{"compound": "AsGa2AlN4", "space_group": "P-4m2, tetragonal", "system": "pressure: 3 GPa", "method": "PBE", "volume [Å³/atom]": 12}
{"compound": "TaAl2", "space_group": "P6/mmm, hexagonal", "method": "PET-OMAD-S (machine-learned potential)", "volume [Å³/atom]": 16}
{"compound": "CdS", "space_group": "P6_3mc, hexagonal", "experiment": "CdS (F-43m): volume = 24.81 Å³/atom (diffraction)", "method": "PET-MAD-S 1.6 (machine-learned potential)", "volume [Å³/atom]": 25}
{"compound": "CaZn2As2", "space_group": "P-3m1, trigonal", "experiment": "volume = 21.03 Å³/atom (diffraction)", "method": "CHGNet 0.3.0 (machine-learned potential)", "volume [Å³/atom]": 22}
{"compound": "BaRu2P2", "space_group": "I4/mmm, tetragonal", "method": "PBE", "volume [Å³/atom]": 20}
{"compound": "rock-salt InAs", "space_group": "Fm-3m", "experiment": "InAs (F-43m): volume = 27.79 Å³/atom (diffraction)", "method": "GFN1-xTB (tight binding)", "volume [Å³/atom]": 20}
{"compound": "Hf2AlTiC4", "space_group": "Pmmm", "method": "PET-OMAD-S (machine-learned potential)", "volume [Å³/atom]": 11}
{"compound": "TaNbN2", "space_group": "Imm2, orthorhombic", "method": "PET-MAD-S 1.6 (machine-learned potential)", "volume [Å³/atom]": 11}
{"compound": "SiGe", "space_group": "P-3m1, trigonal", "system": "biaxially strained by +1.5% in the (0001) plane", "method": "GFN1-xTB (tight binding)", "volume [Å³/atom]": 24}
{"compound": "Fe3CoNi3", "space_group": "Imm2, orthorhombic", "method": "PBEsol", "volume [Å³/atom]": 11}
{"compound": "Mg3H4O5", "space_group": "P-3m1", "system": "-1% uniaxial strain along [1-100]", "method": "r2SCAN+D3(BJ)", "volume [Å³/atom]": 8}
{"compound": "AsInS2Te", "space_group": "Imm2, orthorhombic", "method": "PBE", "volume [Å³/atom]": 32}
{"compound": "Li2CrSe2", "space_group": "P-4m2, tetragonal", "method": "WC", "volume [Å³/atom]": 21}
{"compound": "MgZnTe2", "space_group": "P3m1, trigonal", "system": "biaxially strained by +1% in the (0001) plane", "method": "PBE", "volume [Å³/atom]": 32}
{"compound": "AuPAsCl", "space_group": "R3m, rhombohedral", "method": "PBEsol", "volume [Å³/atom]": 22}
{"compound": "Li3Ge2", "space_group": "P4/mbm, tetragonal", "method": "PBE", "volume [Å³/atom]": 17}
{"compound": "HfZrS4", "space_group": "R-3m, rhombohedral", "method": "MACE-MPA-0 (machine-learned potential)", "volume [Å³/atom]": 18}
{"compound": "Ge5OSe4", "space_group": "I4/mmm, tetragonal", "method": "MACE-MPA-0 (machine-learned potential)", "volume [Å³/atom]": 22}
{"compound": "La2ScTa", "space_group": "Pmm2, orthorhombic", "method": "LDA", "volume [Å³/atom]": 25}
{"compound": "K2TeOF4", "space_group": "Cmcm", "system": "at 4.5 GPa", "experiment": "K2TeOF4 (Cmcm) at ambient pressure: volume = 17.95 Å³/atom (diffraction)", "method": "r2SCAN", "volume [Å³/atom]": 15}
{"compound": "AgAu2Sn", "space_group": "F-43m, cubic", "method": "PBE", "volume [Å³/atom]": 20}
{"compound": "SnGe2SiO8", "space_group": "Imm2, orthorhombic", "method": "rigid-ion Morse (force field)", "volume [Å³/atom]": 10}
{"compound": "Al2NP", "space_group": "P3m1, trigonal", "system": "biaxially strained by +2.4% in the (0001) plane", "method": "PBE", "volume [Å³/atom]": 16}
{"compound": "Ga4Al2N5P", "space_group": "P3m1, trigonal", "system": "biaxially strained by -1.2% in the (0001) plane", "method": "PET-OMAD-S (machine-learned potential)", "volume [Å³/atom]": 12}
{"compound": "EuPdZn2In2", "space_group": "Cmcm, orthorhombic", "method": "PBE+U", "volume [Å³/atom]": 22}
{"compound": "willemite-II Si3N4", "system": "pressure: 20 GPa", "experiment": "Si3N4 (P63/m) at ambient pressure: volume = 10.39 Å³/atom (150 K, diffraction)", "method": "GFN1-xTB (tight binding)", "volume [Å³/atom]": 10}
{"compound": "ScCd2VO6", "space_group": "Cmc2_1, orthorhombic", "method": "PBE+U", "volume [Å³/atom]": 14}
{"compound": "Cs2AgBiCl6 double perovskite", "space_group": "Fm-3m, cubic", "experiment": "volume = 31.43 Å³/atom (293 K, diffraction)", "method": "LAK", "volume [Å³/atom]": 32}
{"compound": "VPt2Si3", "space_group": "Pmc21", "system": "+2.4% biaxial strain in the (001) plane", "method": "PBEsol", "volume [Å³/atom]": 15}
{"compound": "In2GaN3", "space_group": "P-3m1, trigonal", "system": "biaxially strained by +2.25% in the (10-10) plane", "method": "LDA", "volume [Å³/atom]": 12}
{"compound": "Mn2CoAgSb2", "space_group": "R3m, rhombohedral", "system": "uniaxial strain ε = -3% along [11-20]", "method": "MACE-MPA-0 (machine-learned potential)", "volume [Å³/atom]": 19}
{"compound": "Ni3Sn4", "space_group": "C2/m, monoclinic", "experiment": "volume = 17.86 Å³/atom (diffraction)", "method": "SevenNet-0 (machine-learned potential)", "volume [Å³/atom]": 18}